Computed values

compound  space group  case  theory  remark  result  experiment
AuMn2NiSb2 (11-20) surface  R3m  6.4 Å thick film  DFT (PBE)  -  magnetic moment per atom 1.41 μ_B/atom  -
AlO4ScZn  R3m  -  MACE-MPA-0 (machine-learned potential)  -  mean atomic volume 11.6 A^3/atom  -
α-MgH2  P42/mnm  (001) surface, 15.0 Å film  HSE06@PBE  -  electron affinity 1.72 eV  -
Ca3Cu2O6Zn  P2/m  N_{O} center (site 3 of 4), x_N = 4.17%  DFT (r2SCAN)  -  D(E) averaged from about 0.4 eV below to about 0.4 eV above EF 0.198 states/eV per atom  -
Ge2HfPt (100) surface  Pmn21  7.7 Å thick film  DFT (PBE)  -  ⟨dNN⟩ 2.614 angstrom; z_max − z_min of the slab's atomic positions 6.224 angstrom; separation of the closest pair of atoms 2.460 angstrom  -
ordered Sc0.75Al0.25N  C2/m  neutral Sc_{Al} center, 32-site supercell, all Δμ = 0 relative to the elemental phases  DFT (PBEsol)  -  defect formation energy -1.82 eV  -
CdHgS3Zn (11-20) surface  P3m1  4.1 Å thick film  DFT-LDA  doubtful: it includes the strain energy of another functional's geometry  surface energy γ 0.37 J m⁻²  -
ordered Mg0.5Zn0.5Se (11-20) surface  P3m1  6.1 Å thick film  DFT (PBEsol)  -  electron affinity 3.48 eV  -
MoP (11-20) surface  P-6m2  6.4 Å thick film  DFT (PBE)  -  D(E) averaged from about 0.2 eV below to about 0.2 eV above EF 0.746 states/eV per atom  -
chalcopyrite GaP0.5As0.5  -  -  SevenNet-l3i5 (machine-learned potential)  -  bulk modulus 67 GPa  -
NbSe2TaTe2  P-6m2  In_{Nb} center, x_In = 11.1%  PBE+D3(BJ)  -  cell parameter a 3.534 angstrom; c-axis length 13.04 angstrom; mean dopant-site bond length (CN = 6) 2.772 angstrom; relative change in mean atomic volume 0.959 %  -
MgHgSi2S5O  P1  -  DFT (PBEsol)  -  electron band mass 0.22 m_0  -
β-GaSe  P63/mmc  sheet, 1 layer  PBE0@PBE  -  ionization potential 6.66 eV  GaSe (P-6m2): ionisation energy = 5.4 eV (ultraviolet photoemission in ultrahigh vacuum)
AlAsIn2Sb2  Imm2  -  DFT (PBEsol)  -  mean atomic volume 30.3 A^3/atom  -
B4MgSc  Pmmm  neutral Sc_{Mg} center, 24-site supercell, all Δμ = 0 relative to the elemental phases  DFT-LDA  doubtful: it includes the strain energy of another functional's geometry  defect formation energy -2.48 eV  -
ordered Sn0.5Ge0.5O2  Cmmm  -  RPBE  doubtful: it includes the strain energy of another functional's geometry  heat of formation -1.37 eV/atom  -
GeNiPtSi  Pmc21  -  MACE-MPA-0 (machine-learned potential)  -  mean atomic volume 14.5 A^3/atom  -
SSe3SnTi  Pm  -  r²SCAN+D3(BJ)  -  cell parameter a 6.038 angstrom; cell parameter along the b axis 3.630 angstrom; c-axis length 6.490 angstrom; interaxial angle β in the conventional cell 91.01 °  -
ordered HfSe0.5S1.5  -  two-dimensional crystal  HSE03  -  computed band gap 1.51 eV  -
GeHfO4  P63mc  -  revPBE  -  mean atomic volume 26.4 A^3/atom  GeHfO4 (I41/a): volume = 10.34 Å³/atom (diffraction)
YSc4InN6  Cm  Sn substituting for Sc (site 3 of 4), 1 in 8  DFT-LDA  doubtful: it includes the strain energy of another functional's geometry  substitution energy E_sub 5.13 eV  -
rhombohedral Bi2Se3  R-3m  sheet, 2 layers  DFT-LDA  -  ionization potential 5.90 eV  -
AlInLi2O16W4  C2  -  DFT (PBE)  -  average distance from Al to its 6 nearest neighbors 1.976 angstrom; average distance from In to its 6 nearest neighbors 2.148 angstrom  -
Al5As3PSb  Cm  -  DFT-LDA  doubtful  electron band mass 0.34 m_0  -
ordered Mg0.5Zn0.5Te (100) surface  Pmn21  8.9 Å thick film  DFT (PBE)  -  ⟨dNN⟩ 2.662 angstrom; z_max − z_min of the slab's atomic positions 7.337 angstrom; separation of the closest pair of atoms 2.589 angstrom  -
Hg2MgSeTe2 (100) surface  I-4m2  9.2 Å thick film  DFT (PBE)  -  electron affinity 4.42 eV  -
ordered Zr0.5Ti0.5C (11-20) surface  R-3m  8.0 Å thick film  DFT (r2SCAN)  -  D(E) averaged from about 0.2 eV below to about 0.2 eV above EF 0.368 states/eV per atom  -
ordered Ga0.5Al0.5N (11-20) surface  P3m1  4.8 Å thick film  HSE06@PBE  -  computed band gap 2.72 eV  -
LuReNiAl  F-43m  neutral Ni-on-Lu antisite, 32-atom cell, from the pure elements  PET-OMat-S (machine-learned potential)  -  defect formation energy -0.54 eV  -
orthorhombic perovskite O3SrZr  Pnma  -  RPBE  -  computed band gap 3.67 eV  -
BaO3Zr  P4/mmm  neutral V_{O} center (site 1 of 2), biaxially strained by +1.5% in the (001) plane, supercell of 30 atoms, pure-element chemical potentials  WC  doubtful: it includes the strain energy of another functional's geometry  defect formation energy 6.82 eV  -
BP  P-6m2  two-dimensional crystal, thickness of 4 layers  rev-vdW-DF2  -  computed minimum direct band gap 0.690 eV  BP (F-43m): smallest direct gap = 4.25 eV (film, photo- and electroreflectance)